Calculated properties

When the (110) face of Hf2FeIn intermetallic (P4/mmm) (film thickness 8.6 Å) is calculated with mBEEF, the WF is 4.26 eV. We ran vdW-DF3-opt1 on the (001) face of TiNb4C4 (titanium niobium carbide) (I4/m) (film thickness 8.9 Å) and found that its calculated band gap is 0.00 eV. When FeNiCu2 intermetallic (P4mm) is calculated with DFT-r2SCAN, the density of states within about 0.2 eV of the Fermi energy is 0.535 states/eV per atom, the average band velocity magnitude at E_F is 4.960 10⁵ m/s, the spin polarization around the Fermi energy is -49.98 % and the highest spin moment of any atom is 2.934 Bohr magnetons. We ran r2SCAN+D3(BJ) on Zr2PdAl intermetallic (P4/mmm) (remark: doubtful) and found that its average band velocity magnitude at E_F is 3.460 10⁵ m/s. We ran DFT (LDA) on the (110) face of CdHgS2 (cadmium mercury sulfide) (I-42d) (film thickness 8.3 Å) and found that its electron affinity (EA) is 4.91 eV. We ran DFT-PBEsol on the (11-20) face of Ta2WN3 (tantalum tungsten nitride) (P-6m2) (film thickness 5.8 Å) and found that its density of states within about 0.2 eV of the Fermi energy is 0.543 states/eV per atom. When tellurium-site selenium in Sc5Si2Te (Fmmm) (on 1 of 4 sublattice sites) is calculated with PET-OMAD-S (machine-learned potential), the ΔE_sub is -0.36 eV. We ran DFT-HSE06 on BaCuAs (barium copper arsenide) (P213) and found that its calculated minimum vertical band gap is 1.767 eV and its direction-averaged hole mass m_h (harmonic mean) is 0.748 m0. We ran optB88-vdW on a neutral tin monovacancy in Ca3PtGa3Sn2 intermetallic (P31m) (relative to the pure elements, supercell of 27 atoms) (remark: doubtful: it includes the strain energy of another functional's geometry) and found that its defect formation energy is 0.77 eV. When CuZn8 intermetallic (I4/mmm) is calculated with DFT-PBEsol, the density of states within about 0.4 eV of the Fermi energy is 0.312 states/eV per atom. We ran DFT-PBEsol on the (100) face of InGa3Al2P6 (indium gallium aluminum phosphide) (C2) (film thickness 17.6 Å) and found that its ionization potential (IP) is 5.43 eV. We ran HLE16 on silicon-site indium in CsSiP2O7F (P21) (on 1 of 4 sublattice sites) and found that its total spin magnetic moment of the cell is 1.001 Bohr magnetons and its highest spin moment of any atom is 0.178 Bohr magnetons. We ran DFT-PBEsol on NaCl-type ZnS and found that its cell volume per atom is 15.8 Å3/atom. Experiment gives ZnS (16-layer polytype, P63mc) a volume of 19.78 Å³/atom (diffraction). We ran PET-OMat-S (machine-learned potential) on Zr4AuGa (P4/mcc) and found that its C44 is 41.60 GPa, its polycrystalline Poisson's ratio ν (Hill average) is 0.407, its v_L (polycrystal) is 3.949 km s⁻¹, its isotropic aggregate V_S is 1.561 km s⁻¹ and its Debye temperature (elastic) is 191.2 K. We ran mTASK on Mg2Zn5Te7 (magnesium zinc telluride) (Imm2) and found that its calculated largest eigenvalue gap in the neighborhood of the Fermi level is 3.059 eV and its calculated HOMO-LUMO gap is 3.059 eV. When the (110) face of MgPt2Al intermetallic (P4/mmm) (film thickness 6.1 Å) is calculated with optB88-vdW, the density of states within about 0.2 eV of the Fermi energy is 0.428 states/eV per atom. When the (110) face of NpO2 (neptunium oxide) (Fm-3m) (film thickness 7.5 Å) is calculated with DFT-r2SCAN, the highest spin moment of any atom is 3.037 Bohr magnetons. We ran DFT-PBEsol on the (001) face of VNiGe (vanadium nickel germanide) (P21/m) (film thickness 13.4 Å) and found that its surface formation energy is 2.64 J/m2. When the (110) face of TiSiC2 (Pmc21) (film thickness 11.4 Å) is calculated with DFT-PBEsol, the ionization potential (IP) is 4.35 eV. When Cu substituting for Mo in ZrMo2O8 (P-3m1) (25% Cu) is calculated with RS-DDH (remark: doubtful), the calculated largest eigenvalue gap in the neighborhood of the Fermi level is 1.921 eV. When boron-site carbon (site 1 of 2) in TaNbFe2B2 (tantalum niobium iron boride) (Amm2) (on 1 of 10 sublattice sites) is calculated with OFR2, the density of states within about 0.4 eV of the Fermi energy is 0.372 states/eV per atom, the spin polarization around the Fermi energy is -8.94 %, the total spin magnetic moment of the cell is 19.89 Bohr magnetons and the highest spin moment of any atom is 2.241 Bohr magnetons. When the (110) face of MgInBi intermetallic (F-43m) (film thickness 5.0 Å) is calculated with SG4 (remark: doubtful), the WF is 3.63 eV. When the (100) surface of HfGeSe (P4/nmm) (3.7 Å film) is calculated with r2SCAN+D3(BJ)-ATM (remark: doubtful: it includes the strain energy of another functional's geometry), the surface formation energy is 0.98 J/m2. We ran WC on Ni2AuCu intermetallic (P4mm) and found that its magnetic moment per atom is 0.24 μB/atom. We ran DFT-r2SCAN on the (110) surface of ZrTaIr2 (P4/mmm) (4.2 Å film) and found that its mean nearest-neighbour distance is 2.677 Å, its extent of the slab's atomic coordinates along the surface normal is 2.256 Å and its min. internuclear distance is 2.592 Å. We ran vdW-DF2 on CdHg3Te4 (cadmium mercury telluride) (I-42m) and found that its formation energy is -0.09 eV/atom. We ran PET-OMat-S (machine-learned potential) on CoRu3Cu2Al6 (I4mm) and found that its isotropic aggregate V_S is 3.628 km s⁻¹ and its Debye temperature (elastic) is 508.7 K. We ran DFT-HSE06 on the (010) face of Ca2YAu3 intermetallic (Cmmm) (film thickness 7.6 Å) (remark: doubtful: it includes the strain energy of another functional's geometry) and found that its surface formation energy is 0.65 J/m2. When the (11-20) face of CaPdCuGa intermetallic (R3m) (film thickness 8.6 Å) is calculated with PET-OMAD-S (machine-learned potential), the surface formation energy is 1.08 J/m2. We ran DFT-HSE06 on Ti substituting for Sn in chalcopyrite CdSnP2 (I-42d) (1 in 8) and found that its lattice constant a is 5.920 Å, its unit-cell edge length c is 11.52 Å, its average distance from the dopant site to its 4 nearest neighbors is 2.392 Å and its volume change per atom is -1.042 %. When IrSrBN (P4/nmm) is calculated with DFT-r2SCAN, the calculated band gap is 0.00 eV. When the (110) face of Heusler SnPd2Mn (film thickness 8.9 Å) is calculated with r2SCAN+rVV10, the density of states within about 0.2 eV of the Fermi energy is 0.444 states/eV per atom and the highest spin moment of any atom is 4.470 Bohr magnetons.